Simulation summary

HSE gives a neutral antimony-on-arsenic antisite defect (site 3 of 3) in Ga7As5Sb2 in Imm2 (supercell size: 28 atoms) a theoretical widest gap in the density of states around EF of 0.749 eV and a theoretical E_gap (HOMO-LUMO) of 0.749 eV.

HSE predicts that Al substituting for Zn (site 2 of 4) in Cd2Zn4STe5 in P1 (1 in 8) has a theoretical widest gap in the density of states around EF of 1.546 eV and a theoretical E_gap (HOMO-LUMO) of 0.000 eV.

GGA-PBEsol predicts that a neutral Se vacancy (site 1 of 4) in Cd5HgSe4Te2 in Cm (36-atom cell) has a theoretical widest gap in the density of states around EF of 0.638 eV and a theoretical E_gap (HOMO-LUMO) of 0.638 eV.

DFT-LDA gives a neutral Zn vacancy (site 6 of 6) in MgZn6S6Se in R3m (42-atom cell) (remark: doubtful: the moment doesn't fit the electron count, so bands are partly filled on this k-mesh) a theoretical widest gap in the density of states around EF of 1.669 eV and a theoretical E_gap (HOMO-LUMO) of 0.000 eV.

HSE gives a neutral hydrogen interstitial defect in BeCs2O2 in C2/m (supercell size: 30 atoms) (remark: doubtful: the moment doesn't fit the electron count, so bands are partly filled on this k-mesh) a theoretical widest gap in the density of states around EF of 3.223 eV, a theoretical E_gap (HOMO-LUMO) of 0.000 eV, a total spin moment ms of the cell of 0.750 Bohr magnetons and a largest local magnetic moment (spin contribution) of 0.036 Bohr magnetons.

RS-DDH gives In8Te4Se3S in P3m1 a theoretical widest gap in the density of states around EF of 0.747 eV and a theoretical E_gap (HOMO-LUMO) of 0.747 eV.

HSE06+D3(BJ) predicts that I substituting for Se (next to 1 In) in YInSe3 in R3m (1 in 21) has a theoretical widest gap in the density of states around EF of 1.111 eV and a theoretical E_gap (HOMO-LUMO) of 0.000 eV.

As measured, Ga2O3 (R-3c) has a band gap of 5.1 eV (α, corundum). GW (G₀W₀@HSE06) gives α-Ga2O3 in R-3c a theoretical widest gap in the density of states around EF of 5.485 eV and a theoretical E_gap (HOMO-LUMO) of 5.485 eV.

HSE predicts that F substituting for O in RaBiO2I in C2/c (1 in 12) has a theoretical widest gap in the density of states around EF of 2.240 eV, a theoretical E_gap (HOMO-LUMO) of 1.482 eV, a total spin moment ms of the cell of 1 Bohr magnetons and a largest local magnetic moment (spin contribution) of 0.138 Bohr magnetons.

r²SCAN predicts that Ca4AsBiO in I4mm has a theoretical widest gap in the density of states around EF of 1.453 eV and a theoretical E_gap (HOMO-LUMO) of 1.453 eV.

SCAN0 predicts that cadmium substituting for iron in AlFeLa2O6 in I4/m (on 1 of 4 sublattice sites) (remark: not the ground state; doubtful) has a theoretical widest gap in the density of states around EF of 3.242 eV.

AK13 gives Pt4HfS2Se8 in P-3m1 a theoretical widest gap in the density of states around EF of 0.667 eV and a theoretical E_gap (HOMO-LUMO) of 0.667 eV.

Experimentally, Al7As4Sb3 (alloy, F-43m) has a band gap of 1.64 eV (film, photocurrent spectrum). TASK gives a neutral hydrogen interstitial defect in Al7As4Sb3 in Imm2 (supercell size: 70 atoms) a theoretical widest gap in the density of states around EF of 1.625 eV and a theoretical E_gap (HOMO-LUMO) of 0.000 eV.

HSE gives sulfur substituting for tellurium in Zn3Se2Te in P6_3mc (x_S = 25%) a theoretical widest gap in the density of states around EF of 1.457 eV and a theoretical E_gap (HOMO-LUMO) of 1.457 eV.

HSE gives GaNa5Ge2 in P2_1/m a theoretical widest gap in the density of states around EF of 0.394 eV and a theoretical E_gap (HOMO-LUMO) of 0.394 eV.

TASK predicts that Sb substituting for Zn in Ba2ZnO2Cl2 in C2/m (1 in 6) has a theoretical widest gap in the density of states around EF of 2.331 eV and a theoretical E_gap (HOMO-LUMO) of 1.701 eV.

M05-2X gives a neutral scandium-on-indium antisite defect (site 3 of 3) in GaIn6ScN8 in C2/m (supercell size: 32 atoms) a theoretical widest gap in the density of states around EF of 4.887 eV and a theoretical E_gap (HOMO-LUMO) of 4.887 eV.

TM predicts that pyrochlore Mn2Sc2O7 has a theoretical widest gap in the density of states around EF of 1.764 eV and a theoretical E_gap (HOMO-LUMO) of 1.764 eV.

HSE06@PBE predicts that HfZr3O8 in Pmm2 has a theoretical widest gap in the density of states around EF of 6.186 eV and a theoretical E_gap (HOMO-LUMO) of 6.186 eV.

In the lab, undoped Ti2MgO5 (pseudobrookite, Cmcm) shows a band gap of 3.4 eV. HSE gives gallium substituting for magnesium in karrooite (Ti2MgO5) (x_Ga = 16.7%) (remark: doubtful: a hybrid seldom loses a moment, so this one has probably kept a false state from its start) a theoretical widest gap in the density of states around EF of 4.410 eV, a theoretical E_gap (HOMO-LUMO) of 0.000 eV, a total spin moment ms of the cell of 0.000 Bohr magnetons and a largest local magnetic moment (spin contribution) of 0.000 Bohr magnetons.

As measured, undoped NiMoO4 (C2/m) has a band gap of 2.0 eV. HSE03 predicts that N substituting for O (site 3 of 5) in α-NiMoO4 in C2/m (3.12% N) (remark: doubtful) has a theoretical widest gap in the density of states around EF of 1.596 eV.

HSE predicts that phosphorus substituting for sulfur (next to 3 In and 1 Mg) in In4MnMgS8 in R3m (on 1 of 16 sublattice sites) (remark: not the ground state) has a theoretical widest gap in the density of states around EF of 0.724 eV, a theoretical E_gap (HOMO-LUMO) of 0.000 eV, a total spin moment ms of the cell of 9 Bohr magnetons and a largest local magnetic moment (spin contribution) of 4.444 Bohr magnetons.

HSE12s predicts that Al6C3N2 in R-3m has a theoretical widest gap in the density of states around EF of 0.383 eV and a theoretical E_gap (HOMO-LUMO) of 0.383 eV.

HISS gives ScYN2 in Cmmm a theoretical widest gap in the density of states around EF of 1.524 eV and a theoretical E_gap (HOMO-LUMO) of 1.524 eV.

Experiment gives undoped As2Te3 (monoclinic, C2/m) a band gap of 1.0 eV (0 K). LC-ωPBE predicts that molybdenum substituting for arsenic (6-fold site) in alpha-As2Te3 in C2/m (x_Mo = 12.5%) has a theoretical widest gap in the density of states around EF of 4.580 eV, a theoretical E_gap (HOMO-LUMO) of 4.580 eV, a total spin moment ms of the cell of 3 Bohr magnetons and a largest local magnetic moment (spin contribution) of 2.490 Bohr magnetons.

HSE predicts that Zn3S2Se in P63mc has a theoretical widest gap in the density of states around EF of 2.695 eV and a theoretical E_gap (HOMO-LUMO) of 2.695 eV.

HSE06+D3(BJ) gives H4CdCN2OCl2 in P-1 a theoretical widest gap in the density of states around EF of 5.266 eV and a theoretical E_gap (HOMO-LUMO) of 5.266 eV.

Experimentally, undoped Ta2O5 (Amm2) has a band gap of 4.0 eV (powder, diffuse reflectance). HSE12s gives gallium substituting for tantalum in B-Ta2O5 (x_Ga = 12.5%) a theoretical widest gap in the density of states around EF of 2.944 eV, a theoretical E_gap (HOMO-LUMO) of 2.944 eV, a total spin moment ms of the cell of 2 Bohr magnetons and a largest local magnetic moment (spin contribution) of 0.753 Bohr magnetons.

AM05 gives Pb8STe7 in P-1 a theoretical widest gap in the density of states around EF of 0.715 eV and a theoretical E_gap (HOMO-LUMO) of 0.715 eV.

HSE gives a neutral missing aluminum atom (site 3 of 3) in Al4Ga3BN8 in Cm (supercell size: 32 atoms) (remark: doubtful: the cell, or its vacuum, may be too small for this result) a theoretical widest gap in the density of states around EF of 2.249 eV, a theoretical E_gap (HOMO-LUMO) of 1.586 eV, a total spin moment ms of the cell of 1 Bohr magnetons and a largest local magnetic moment (spin contribution) of 0.550 Bohr magnetons.

DD-RSH-CAM gives Pb4S3Te in Amm2 a theoretical widest gap in the density of states around EF of 0.630 eV and a theoretical E_gap (HOMO-LUMO) of 0.630 eV.

GGA-PBEsol predicts that Li2TlI3 in P-4m2 has a theoretical widest gap in the density of states around EF of 2.684 eV and a theoretical E_gap (HOMO-LUMO) of 2.684 eV.